At the PBEsol level, monoclinic SnSiO4 [P21] shows an average volume per atom of 14.7 A^3/atom.

Experiment gives NaBS2 (R-3c) a volume of 20.65 Å³/atom (diffraction). According to PBE, NaBS2 [R3m] has an average volume per atom of 18.1 A^3/atom.

According to PBEsol, monoclinic AgLiSe [P21] (+1% isotropic strain within the (001) plane) has a calculated band gap of 0.00 eV.

According to MACE-MPA-0 (machine-learned potential), a 2D slab of germanium selenide (GeSe) (remark: doubtful: it relaxed to a cell whose proportions differ from the given one's by over 8%) has an average in-plane Young's modulus Y2D of 24.02 N/m.

At the MACE-MPA-0 (machine-learned potential) level, orthorhombic NbVS4 [Cmmm] (+3% isotropic strain within the (001) plane) shows an average volume per atom of 19.7 A^3/atom.

When PdP2 (C2/c) is measured, the band gap is 0.65 eV. At the PBEsol level, monoclinic palladium diphosphide (PdP2) [C2/c] (remark: doubtful) shows a calculated band gap of 0.20 eV.

At the PET-MAD-S 1.6 (machine-learned potential) level, hexagonal MoHfN2 [P-6m2] (remark: without LO-TO splitting) shows a highest-frequency Γ mode without LO–TO splitting of 514 cm^-1.

According to PBE, LiPdIn2 [Fm-3m] has an average volume per atom of 18.3 A^3/atom.